Simulation summary

Calculations on Zr5Si (R32) with r2SCAN meta-GGA (remark: without LO-TO splitting) yield a top zone-centre optical mode of 316 1/cm.

With HSE06 hybrid DFT, we obtain for AlGeP (P3m1) a computed direct band gap of 1.757 eV.

Calculations on K2CaCdSb2 (P-4m2) (+1.2% uniaxial deformation along [100]) with r2SCAN meta-GGA yield a lowest zone-centre optic mode frequency (negative when imaginary) of 71.61 1/cm.

Calculations on Ti4LiAg (P4/mmm) with MACE-MPA-0 (machine-learned potential) (remark: without LO-TO splitting) yield a top zone-centre optical mode of 311 1/cm.

With DFT-LDA, we obtain for SnPS3 (R-3) (-3% uniaxial deformation along [11-20]) (remark: doubtful: the cells may differ in a second way, such as a distortion that only some of them made, so their differences needn't come from the stated change) a lowest zone-centre optic mode frequency (negative when imaginary) of 43.17 1/cm.

With DFT-LDA, we obtain for V3Se2 (I4/mmm) a c33 of 59.59 GPa, a c44 of 9.10 GPa and a Voigt-Reuss-Hill Poisson ratio ν_VRH of 0.280.

Calculations on KPt2Se3 (R-3m) with HSE06 hybrid DFT yield a computed direct band gap of 1.625 eV.

Calculations on BaAu2Al3 (P6/mmm) with DFT (PBEsol) yield a formation energy per atom of -0.5 eV per atom.

With r2SCAN meta-GGA, we obtain for aluminum antimonide (-3% uniaxial deformation along [111]) a lowest zone-centre optic mode frequency (negative when imaginary) of 318.9 1/cm, an average lattice thermal conductivity at room temperature of 57.01 W/mK, a phonon thermal conductivity perpendicular to the c-axis at room temperature of 57.79 W/mK, a phonon thermal conductivity along the c-axis at room temperature of 55.45 W/mK and an orientation-averaged phonon thermal conductivity at room temperature for isotopically pure material of 59.38 W/mK. When unstrained AlSb (F-43m) is measured, the thermal conductivity is 0.57 W/(cm K) (300 K, lattice part) and the thermal conductivity is 56 W/(m K) (300 K). When unstrained AlSb (sphalerite, F-43m) is measured, the thermal conductivity is 60 W/(m K) (300 K).

Calculations on TiNb2Al9 (Fmmm) (P = 10 GPa) with DFT (PBEsol) yield a density of states N(E) averaged over approximately EF ± 0.4 eV of 0.271 states/eV per atom.

With DFT-LDA, we obtain for Ti3Se (Cmcm) (remark: doubtful: it includes the strain energy of another functional's geometry) a formation energy per atom of -0.7 eV per atom.

Calculations on α-PbO2-type tin dioxide (Pbcn) (ε_biax = +1.6% in the (001) plane) with DFT (PBEsol) (remark: doubtful) yield a mean high-frequency relative permittivity of 4.961 and a mean long-wavelength refractive index of 2.227. In the lab, unstrained SnO2 (P42/mnm) shows a refractive index of 2 (mean index). In the lab, unstrained SnO2 (rutile, P42/mnm) shows an electronic permittivity of 3.92 (low temperature).